Computed values

SrHfP2O8 (C2/m), As substituting for P, 1 in 6 / DFT-HSE06 / computed widest band gap in the vicinity of the Fermi level: 6.552 eV / computed occupied-unoccupied gap: 6.552 eV
ordered Ag3Ta0.5Nb0.5S4 (P-4m2) / HISS / computed widest band gap in the vicinity of the Fermi level: 2.971 eV / computed occupied-unoccupied gap: 2.971 eV
ordered Si0.5Ge0.5 (P3m1), Sb_Ge (site 1 of 3), site fraction 1/12 / DFT-r2SCAN / computed widest band gap in the vicinity of the Fermi level: 0.685 eV / computed occupied-unoccupied gap: 0.000 eV [observed: Si0.5Ge0.5 (alloy, amorphous): optical gap 1.45 eV (film, hydrogenated a-Si,Ge:H, about 50 at.% Ge, glow discharge, Tauc plot)]
A-La2O3, Se_O (4-fold site), site fraction 1/27 / LC-ωPBE / computed widest band gap in the vicinity of the Fermi level: 9.711 eV / computed occupied-unoccupied gap: 9.711 eV [observed: undoped La2O3 (P-3m1): band gap 6.0 eV (approximate)]
Ba2Cd2Sb3 (C2/m), Zn_Cd (site 1 of 2), site fraction 1/8 / HSE12 / computed widest band gap in the vicinity of the Fermi level: 0.634 eV / computed occupied-unoccupied gap: 0.634 eV
chalcopyrite AgGaSe2, P_Se, site fraction 1/16 / DFT-HSE06 / computed widest band gap in the vicinity of the Fermi level: 0.738 eV / computed occupied-unoccupied gap: 0.599 eV / net spin magnetic moment per cell: 1 μ_B / maximum atom-resolved spin moment: 0.329 μ_B [observed: undoped AgGaSe2 (I-42d): band gap 1.83 eV]
zircon-type YVO4, Ir_Y, site fraction 1/6 / DD-PBE0 / computed widest band gap in the vicinity of the Fermi level: 3.789 eV / computed occupied-unoccupied gap: 3.789 eV [observed: undoped YVO4 (I41/amd): optical gap 4.0 eV (absorption edge, approximate)]
H2MnAsO5 (C2/c), neutral V_As, 36 atoms per supercell / r²SCAN+rVV10 (remark: not the ground state) / computed widest band gap in the vicinity of the Fermi level: 0.773 eV / computed occupied-unoccupied gap: 0.773 eV
ordered In0.125Ga0.875P0.875As0.125 (Cm) / DD-RSH-CAM / computed widest band gap in the vicinity of the Fermi level: 2.169 eV / computed occupied-unoccupied gap: 2.169 eV
ordered CdS0.4Se0.6 (C2), neutral O_i, 40 atoms per supercell / DFT-PBEsol / computed widest band gap in the vicinity of the Fermi level: 0.511 eV / computed occupied-unoccupied gap: 0.511 eV
Ga3NP2 (R3), As_P (site 2 of 2), site fraction 1/8 / PBE0 / computed widest band gap in the vicinity of the Fermi level: 1.005 eV / computed occupied-unoccupied gap: 1.005 eV
Mo4SSe6Te (Pm) / HSE06+D3(BJ) / computed widest band gap in the vicinity of the Fermi level: 1.197 eV / computed occupied-unoccupied gap: 1.197 eV
RbNbOBr4 (C2), Ba substituting for Rb, 1 in 4 / HSE06+D3(BJ) / computed widest band gap in the vicinity of the Fermi level: 2.019 eV / computed occupied-unoccupied gap: 0.000 eV / net spin magnetic moment per cell: 1 μ_B / maximum atom-resolved spin moment: 0.225 μ_B
RuSi15Ge16 (I-43m) / B1WC / computed widest band gap in the vicinity of the Fermi level: 1.259 eV / computed occupied-unoccupied gap: 1.259 eV
ordered In0.5Ga0.5As0.5Sb0.5 (P2221) / HISS / computed widest band gap in the vicinity of the Fermi level: 0.424 eV / computed occupied-unoccupied gap: 0.424 eV
ordered GaP0.25As0.75 (P-4m2), S_P, site fraction 1/4 / AM05 / computed widest band gap in the vicinity of the Fermi level: 0.564 eV / computed occupied-unoccupied gap: 0.000 eV [observed: GaP0.25As0.75 (alloy, F-43m): band gap 1.72 eV (film, photoluminescence)]